Computed values

orthorhombic Ga₂AlP₂Sb [Imm2, orthorhombic], in the unit cell of Ga₂AlAs₂Sb by PBEsol (remark: without LO-TO splitting) => top zone-centre optical mode 367 cm⁻¹
tetragonal PtSe [P4₂/mmc, tetragonal] by PBEsol => elastic modulus C44 17.63 GPa, ν_VRH 0.409, polycrystalline longitudinal sound velocity 3.758 km/s, polycrystalline transverse sound velocity 1.472 km/s, θD^el 179.2 K, mean magnitude of the group velocity on the Fermi surface 2.034 10⁵ m/s
rhombohedral Fe₃SeO₆ [R3, rhombohedral] by r2SCAN => density 5.106 g/cc, average nearest-neighbor distance 1.881 Å, a-axis lattice constant 5.252 Å, cell parameter along the c axis 13.99 Å, mean distance between the selenium site and the 3 closest atoms 1.830 Å
hexagonal RuCu [P-6m2, hexagonal] by rSCAN => E_form 0.33 eV atom⁻¹
orthorhombic MgHf₂O₅ [Cmcm, orthorhombic], [001] axis strained by +2.25%, remaining dimensions unchanged by PBE => calculated smallest valence-to-conduction band gap at the same k-point 5.018 eV
trigonal Bi₂MnGeTe₅ [P3m1, trigonal] by rev-vdW-DF2 => max. atomic spin moment ms 4.150 μB
cubic Li₂AgIn [Fm-3m, cubic] by PBEsol => E_form -0.26 eV atom⁻¹
tetragonal Co₂PdPtCu₄ [P4mm, tetragonal], at 5 GPa by PBEsol => magnetic moment per atom 0.48 μ_B/atom
monoclinic ordered Sn₀.₃₇₅Ge₀.₆₂₅ [Cm, monoclinic], sheared by +6.75% between the [010] and [100] axes by LAK => density of states N(E) averaged over approximately EF ± 0.2 eV 0.093 states/eV per atom
monoclinic PbSnSTe [C2/m, monoclinic] by PET-MAD-S 1.6 (machine-learned potential) => E_form -0.45 eV atom⁻¹
orthorhombic MnCuCoNi₅ [Pmmm, orthorhombic] by PBEsol => E_form 0.00 eV atom⁻¹
monoclinic Mn₂CoNiP₂ [P2₁/m, monoclinic], sheared by +1.5% between the [001] and [010] axes by PBEsol => magnetic moment per atom 0.84 μ_B/atom
hexagonal TaSiC₂ [P6₃mc, hexagonal], at 9 GPa by r2SCAN => density of states at the Fermi energy 0.326 states/eV per atom
tetragonal Sc₂Ru₃Ni₃C₂ [P-4m2, tetragonal], (001) in-plane biaxial strain of +2%, no out-of-plane cell relaxation by r2SCAN => density of states N(E) averaged over approximately EF ± 0.2 eV 0.644 states/eV per atom, elastic strain energy 15.34 meV per atom, average in-plane normal stress (+ tensile, − compressive) 9.397 GPa
orthorhombic Pd₃Au₃Sn₂ [Pmm2, orthorhombic], -0.8% (001) biaxial strain by r2SCAN => maximum first-shell Pd–neighbour separation r_max 3.004 Å, relative change in the (001) interplanar spacing 1.258 %
hexagonal Y₂Ni₁₂As₇ [P-6, hexagonal] by PBE => volume per atom 13.8 Å3/atom
TiSe₂, nanosheet, in the unit cell of TiS₂ by PBE => density of states N(E) averaged over approximately EF ± 0.2 eV 0.351 states/eV per atom
trigonal In₃Al₂BN₆ [P3m1, trigonal] by PBE => volume per atom 12.5 Å3/atom
monoclinic ordered Sn₀.₅Ge₀.₅Sb₂Te₄ [C2/m, monoclinic] by r2SCAN => calculated energy gap 0.31 eV
rhombohedral Li₂NiCo₃O₈ [R3m, rhombohedral], at 1.5 GPa by PBE => relative volume change -1.099 %
FeBi₂Se₄, nanosheet, +1.5% equibiaxial in-plane strain by WC => density of states N(E) averaged over approximately EF ± 0.2 eV 0.540 states/eV per atom, spin polarisation near the Fermi level -92.83 %, max. atomic spin moment ms 3.273 μB
MnFeO3 [R3c], at 3 GPa by PBE+U => magnetic moment per atom 1.75 μ_B/atom
cubic Cu [Fm-3m, cubic] by r2SCAN => B0 164 GPa; vs measured: bulk modulus 135.3 GPa (single crystal, from literature single-crystal elastic constants)
trigonal Ag₃HBr₂ [P-3m1, trigonal] by HSE06@PBE => calculated energy gap 1.55 eV